Simulation summary

DFT (LDA) predicts that Hg2Cd3S5 [I-4m2] has a volume of 24.3 Å³/atom.

DFT-PBEsol predicts that PtSr2Ge [Amm2] has a density of states within about 0.2 eV of the Fermi level of 0.617 states/eV per atom, a mean Fermi velocity of 3.595 10⁵ m/s, a shear modulus (Hill average) of 17.36 GPa, a Young's modulus (Hill average) of 46.14 GPa, a Drude plasma energy (mean over directions) of 3.239 eV and a resistivity times mean free path, ρλ (mean over directions) of 22.38 10⁻¹⁶ Ω m².

DFT-PBEsol predicts that Al2Ti [Cmmm] (-3% (100) biaxial strain, out-of-plane dimension fixed) has a density of states within about 0.2 eV of the Fermi level of 0.440 states/eV per atom, an energy relative to the unstrained cell of 25.99 meV/atom and a mean in-plane stress, positive in tension of -9.564 GPa.

DFT-r2SCAN gives GaZnCaSr [F-43m] (in the SrCaMgGa lattice) a density of states within about 0.2 eV of the Fermi level of 0.617 states/eV per atom, a Drude plasma energy (mean over directions) of 4.927 eV and a resistivity times mean free path, ρλ (mean over directions) of 14.69 10⁻¹⁶ Ω m².

DD-r2SCANH predicts that HfTiO4 [I41/a] has a computed band gap of 5.54 eV. In the lab, HfTiO4 (orthorhombic, Pbcn) shows an optical gap of 3.42 eV (nanostructure, nanocrystalline sputtered film, allowed indirect transition, optical transmission).

r2SCAN+D3(BJ)-ATM predicts that In4AuCuSc6 [I4/mmm] ((001)-plane biaxial strain: -3%) (remark: doubtful) has an energy relative to the unstrained cell of 8.444 meV/atom.

DFT (LDA) predicts that Hg4S3Te [Pmn21] (remark: doubtful: it includes the strain energy of another functional's geometry) has a formation energy of -0.19 eV/atom.

HSE12s predicts that AlB2-type ScB2 [P6/mmm] has a density of states within about 0.2 eV of the Fermi level of 0.226 states/eV per atom and a mean Fermi velocity of 7.313 10⁵ m/s.

DFT-r2SCAN predicts that delta1-MoN (sheared by +2.25% between the [1-100] and [11-20] axes) has a density of states within about 0.2 eV of the Fermi level of 0.535 states/eV per atom, a mean Fermi velocity of 6.426 10⁵ m/s, an energy relative to the unstrained cell of 3.682 meV/atom and a shear stress of 5.227 GPa.

MACE-MPA-0 (machine-learned potential) gives chalcopyrite MgSiP2 [I-42d] a volume of 21.2 Å³/atom. Experiment gives MgSiP2 (I-42d) a volume of 20.65 Å³/atom (diffraction).

DFT-r2SCAN gives ZnMg2SSe2 [P3m1] (in the Cd2ZnSSe2 lattice) a lowest optical phonon at the zone centre (negative if imaginary) of 33.92 cm⁻¹.

WC gives Sr2AuP [R-3m] (remark: doubtful: it relaxed to a cell whose proportions differ from the given one's by over 8%; without LO-TO splitting) a highest zone-center phonon of 220 cm-1.